C₂₆H₃₆Br₂N₄O₆ in P1̄, triclinic
functional: HSE06
calculated minimum direct band gap: 4.13 eV
calculated fundamental gap including spin–orbit effects: 4.06 eV

ScHBrCl in P-6m2
functional: HSE06
calculated minimum direct band gap: 3.67 eV
calculated fundamental gap including spin–orbit effects: 3.63 eV

C₂₂H₂₄CdCl₂N₈O₂S₂ in P1̄, triclinic
functional: HSE06
calculated minimum direct band gap: 4.20 eV
calculated fundamental gap including spin–orbit effects: 4.18 eV

Cs2NaAlH6 in Fm-3m
functional: HSE06
calculated minimum direct band gap: 3.59 eV
calculated fundamental gap including spin–orbit effects: 3.16 eV

Mg₂Ge₂As₃P in C2, monoclinic
functional: HSE06
calculated minimum direct band gap: 1.78 eV
calculated fundamental gap including spin–orbit effects: 1.74 eV

Rb₂AgF₅ in P4/mmm, tetragonal
functional: HSE06
calculated minimum direct band gap: 2.18 eV

Na₂CoS₂ in Ibam, orthorhombic
functional: r²SCAN
calculated minimum direct band gap: 1.53 eV

C17H14Cl2N2O2 in P-1
functional: HSE06
calculated minimum direct band gap: 2.17 eV
calculated fundamental gap including spin–orbit effects: 2.02 eV

Ag₃SbI₂F₆ in C2/m, monoclinic
functional: r²SCAN
calculated minimum direct band gap: 2.12 eV
calculated fundamental gap including spin–orbit effects: 2.06 eV

NaTlCd₂O₄ in I4/mmm, tetragonal
functional: HSE06
calculated minimum direct band gap: 2.05 eV
calculated fundamental gap including spin–orbit effects: 0.90 eV
calculated E_g^dir (with SOC): 2.03 eV

La₂CdCl₈ in C2/m, monoclinic
functional: HSE06
calculated minimum direct band gap: 5.31 eV
calculated fundamental gap including spin–orbit effects: 5.14 eV

TlBi₂CrO₆ in R3, rhombohedral
functional: HSE06
calculated minimum direct band gap: 2.33 eV
calculated fundamental gap including spin–orbit effects: 2.28 eV

alpha-GeTe in R3m
functional: GW (G0W0@r2SCAN)
calculated minimum direct band gap: 0.97 eV
QP weight at the VBM: 0.77
renormalisation factor Z at the conduction-band minimum: 0.77
calculated fundamental gap including spin–orbit effects: 0.63 eV
calculated E_g^dir (with SOC): 0.91 eV
expt.: optical gap = 0.8 eV (crystalline, approximate absorption edge, probably Burstein-shifted above the true gap)

lead diselenide in I4/mcm, tetragonal
functional: GW (G0W0@HSE06)
calculated minimum direct band gap: 0.90 eV
QP weight at the VBM: 0.77
renormalisation factor Z at the conduction-band minimum: 0.79

Cs2NaBi in P63/mmc
functional: HSE06
calculated minimum direct band gap: 0.60 eV
calculated fundamental gap including spin–orbit effects: 0.08 eV
calculated E_g^dir (with SOC): 0.08 eV

CaPtV2O8 in P-3m1
functional: HSE06
calculated minimum direct band gap: 3.54 eV
calculated fundamental gap including spin–orbit effects: 3.37 eV
calculated E_g^dir (with SOC): 3.49 eV

Mg₄Sb₂O₉ in P1̄, triclinic
functional: HSE06
calculated minimum direct band gap: 4.33 eV
calculated fundamental gap including spin–orbit effects: 4.23 eV
calculated E_g^dir (with SOC): 4.33 eV

molybdenum(IV) telluride in P6̄m2, hexagonal
functional: HSE06
calculated minimum direct band gap: 1.43 eV
calculated fundamental gap including spin–orbit effects: 1.17 eV
calculated E_g^dir (with SOC): 1.25 eV
expt.: MoTe2 (2H, P63/mmc): band gap = 0.88 eV (300 K, infrared measurement at ambient conditions); MoTe2 (P63/mmc): smallest direct gap = 1.06 eV (roughly, as the A exciton's energy, at an unstated temperature, by spectroscopic ellipsometry, on exfoliated multilayer flakes)

La₄CuO₇ in C2/m, monoclinic
functional: HSE06
calculated minimum direct band gap: 3.35 eV

zirconium orthogermanate in I4₁/amd, tetragonal
functional: GW (G0W0@r2SCAN)
calculated minimum direct band gap: 6.89 eV
QP weight at the VBM: 0.77
renormalisation factor Z at the conduction-band minimum: 0.83
calculated fundamental gap including spin–orbit effects: 6.90 eV
calculated E_g^dir (with SOC): 6.90 eV

BaLu2O4 in Cmcm
functional: HSE06
calculated minimum direct band gap: 4.43 eV
calculated fundamental gap including spin–orbit effects: 4.36 eV
calculated E_g^dir (with SOC): 4.38 eV

scheelite-type LiBiF₄
functional: HSE06
calculated minimum direct band gap: 6.53 eV
calculated fundamental gap including spin–orbit effects: 5.41 eV
calculated E_g^dir (with SOC): 5.65 eV

Sm₂Mn₃Sb₄S₁₂ in P1̄, triclinic
functional: r²SCAN
remark: 4f levels left out
calculated minimum direct band gap: 1.43 eV
calculated fundamental gap including spin–orbit effects: 1.16 eV
expt.: Sm2Mn3Sb4S12 (C2/m): optical gap = 1.5 eV

Cs₄KLiGa₂F₁₂ in R3̄m, rhombohedral
functional: HSE06
calculated minimum direct band gap: 8.69 eV
calculated fundamental gap including spin–orbit effects: 8.69 eV